Calculated properties

r2SCAN predicts that Zn2AcPN4 (I-42m) (under biaxial strain of +2.25% in the (100) plane) (remark: without LO-TO splitting) has a top optical phonon of 840 cm⁻¹.
PET-OMat-S (machine-learned potential) predicts that In4Al2AsSb5 (P3m1) (-1% biaxial strain in the (0001) plane) (remark: without LO-TO splitting) has a top optical phonon of 305 cm⁻¹.
r2SCAN predicts that RbMgInCl6 (P312) (remark: without LO-TO splitting) has a top optical phonon of 301 cm⁻¹.
rVV10 predicts that PbHfS3Te (P3m1) (in the HfSnS3Te lattice) (remark: without LO-TO splitting) has a top optical phonon of 305 cm⁻¹.
PET-MAD-S 1.6 (machine-learned potential) gives ZnSnCaSb2 (Cmc21) (remark: doubtful: it relaxed to a cell whose proportions differ from the given one's by over 8%; without LO-TO splitting) a top optical phonon of 162 cm⁻¹.
PBEsol predicts that ZrMgTeO6 (P312) (remark: without LO-TO splitting) has a top optical phonon of 652 cm⁻¹.
LDA predicts that Ba2YSbO6 (Fm-3m) (on the lattice of Ba2ScSbO6) (remark: without LO-TO splitting) has a top optical phonon of 853 cm⁻¹.
r2SCAN+D3(BJ) predicts that SnBrI3 (P21) (external pressure of 3 GPa) (remark: doubtful; without LO-TO splitting) has a top optical phonon of 263 cm⁻¹.
r2SCAN gives SnSi2Ge3 (Imm2) (remark: without LO-TO splitting) a top optical phonon of 403 cm⁻¹.
MACE-MPA-0+D3(BJ) (machine-learned potential) gives Sc2Sr2O5 (P4/mmm) (remark: without LO-TO splitting) a top optical phonon of 748 cm⁻¹.
EAM (force field) gives Pt3Fe2 (I4/mmm) (in the Fe2Ni3 lattice) (remark: without LO-TO splitting) a top optical phonon of 325 cm⁻¹.
PBEsol gives ordered W0.5Mo0.5Al (Cmmm) (remark: without LO-TO splitting) a top optical phonon of 380 cm⁻¹.
PET-OMat-S (machine-learned potential) gives Ag2GeSTe2 (P3m1) (remark: without LO-TO splitting) a top optical phonon of 197 cm⁻¹.
HSE06 predicts that CaCoPH (R-3m) (remark: without LO-TO splitting) has a top optical phonon of 1734 cm⁻¹.
r2SCAN gives In3PSb2 (I-4m2) (remark: without LO-TO splitting) a top optical phonon of 277 cm⁻¹.
HSE06 gives TaCoAl5 (P4/mmm) (remark: without LO-TO splitting) a top optical phonon of 403 cm⁻¹.
MACE-MPA-0 (machine-learned potential) predicts that GaAu2MgCa (I-4m2) (remark: without LO-TO splitting) has a top optical phonon of 236 cm⁻¹.
r2SCAN predicts that Cd3Zn2S5 (I-4m2) (remark: without LO-TO splitting) has a top optical phonon of 315 cm⁻¹.
r2SCAN gives ordered K0.5Li0.5F (R-3m) (remark: without LO-TO splitting) a top optical phonon of 866 cm⁻¹.
PET-OMAD-S (machine-learned potential) gives CuPd2V (P4/mmm) (remark: without LO-TO splitting) a top optical phonon of 272 cm⁻¹.
PBEsol gives AlB2-type VB2 (remark: without LO-TO splitting) a top optical phonon of 939 cm⁻¹.
r2SCAN gives delafossite AgAlO2 (R-3m) (+1.6% biaxial strain in the (10-10) plane) (remark: without LO-TO splitting) a top optical phonon of 682 cm⁻¹. As measured, unstrained AgAlO2 (3-layer polytype, R-3m) has a highest zone-centre phonon of 711 cm⁻¹ (powder, Raman).
HSE06 predicts that LiScS2 (P3m1) (remark: without LO-TO splitting) has a top optical phonon of 410 cm⁻¹.
PBEsol gives ordered Pd3Te1.5Se0.5 (R3) (remark: without LO-TO splitting) a top optical phonon of 212 cm⁻¹.